- α-Ta2C in P-3m1, at 9 GPa: rev-vdW-DF2 density of states within about 0.2 eV of the Fermi energy 0.235 states/eV per atom
- K<sub>2</sub>PdBr<sub>4</sub> in #123, +2% [001] uniaxial strain: r2SCAN E<sub>strain</sub> 0.706 meV/atom, uniaxial stress σ (positive in tension) 0.374 GPa
- IrAl<sub>2</sub> in #123: PBE computed energy gap 0.0 eV
- gamma TiAl: r2SCAN lowest zone-center optical phonon frequency (negative if imaginary) 278.3 cm⁻¹, phonon-limited basal-plane resistivity at 300 K 14.51 μΩ·cm, 300 K lattice-scattering resistivity along c 26.51 μΩ·cm, e-ph coupling constant 0.384, electron mean free path λ (300 K) 6.111 nm [lab value: TiAl (phase not stated): resistivity = 48.5 μΩ cm (fused sample)]
- Ta2WCu in P4/mmm: PBEsol (remark: without LO-TO splitting) maximum zone-center phonon frequency (no LO-TO splitting) 196 cm⁻¹
- argutite (GeO<sub>2</sub>), (001)-plane biaxial strain: -1.5%: PET-OMat-S+D3(BJ) (machine-learned potential) E<sub>strain</sub> 4.862 meV/atom, average in-plane stress (σ<sub>xx</sub> + σ<sub>yy</sub>)/2 (tensile > 0) -5.582 GPa
- zinc-blende ZnS in F-43m, +3% uniaxial strain along [001], other dimensions held: HSE06@PBE computed energy gap 3.2 eV [lab value: unstrained ZnS (β, F-43m): band gap = 3.66 eV]
- Li3Sb in Fm-3m, +5.4% shear strain between [001] and [110]: PBEsol hole eff. mass (directional harmonic avg.) 0.280 m₀, E<sub>strain</sub> 7.878 meV/atom, shear stress σ<sub>s</sub> 2.724 GPa
- BN in #216, P = 10 GPa: non-SCC DFTB (tight binding) V/N 6 Å³/atom [lab value: BN (F-43m) at ambient pressure: volume = 5.91 Å³/atom (diffraction)]
- CsCl-type CsBr: PBE V/N 40 Å³/atom
- HfTaCN in #156: revPBE computed energy gap 0.0 eV
- Cs2PtC2 in P-3m1: WC computed energy gap 1.2 eV
- BGaP<sub>2</sub> in #115: PBEsol ΔE<sub>f</sub> -0.2 eV per atom
- K8TeSe3 in Pm-3m: PBEsol isotropic aggregate V<sub>S</sub> 1.838 km/s, Debye temperature (elastic) 180.5 K
- WC-type MoP, P = 8 GPa: PBEsol phonon-limited basal-plane resistivity at 300 K 10.29 μΩ·cm, 300 K lattice-scattering resistivity along c 7.462 μΩ·cm, e-ph coupling constant 0.259, electron mean free path λ (300 K) 12.32 nm
- WSi2Ru in Fm-3m: PBEsol lowest zone-center optical phonon frequency (negative if imaginary) 115.6 cm⁻¹
- NaLi<sub>2</sub>As in #225: PET-OMat-S (machine-learned potential) shear modulus (VRH average) 24.05 GPa, Young's modulus (Voigt–Reuss–Hill average) 58.19 GPa, C11 58.71 GPa, C12 20.78 GPa, C44 28.19 GPa, Poisson's ratio ν<sub>H</sub> in the Hill approximation 0.210
- wurtzite CdSe in P63mc: PBEsol V/N 28 Å³/atom [lab value: volume = 28.05 Å³/atom (diffraction)]
- ordered Ba<sub>0.25</sub>Sr<sub>0.75</sub>S in #221: PBEsol signed birefringence (n<sub>ε</sub> − n<sub>ω</sub>) 0.000
- MgBe<sub>2</sub>N<sub>2</sub> in #164, +1% axial strain along [0001] at fixed cross-section: LDA computed energy gap 4.0 eV
- zincblende Si<sub>0.5</sub>Ge<sub>0.5</sub>: WC computed energy gap 0.5 eV [lab value: Si0.5Ge0.5 (alloy, amorphous): optical gap = 1.43 eV (film, hydrogenated a-Si,Ge:H, about 50 at.% Ge, magnetron sputtered, Tauc plot)]
- cubic GaAs: PBE V/N 24 Å³/atom [lab value: volume = 22.59 Å³/atom (diffraction)]
- GaBPSb in P3m1: MACE-MPA-0+D3(BJ) (machine-learned potential) (remark: without LO-TO splitting) maximum zone-center phonon frequency (no LO-TO splitting) 447 cm⁻¹
- TiMo<sub>3</sub> in #123: PET-MAD-S 1.6 (machine-learned potential) ΔE<sub>f</sub> -0.1 eV per atom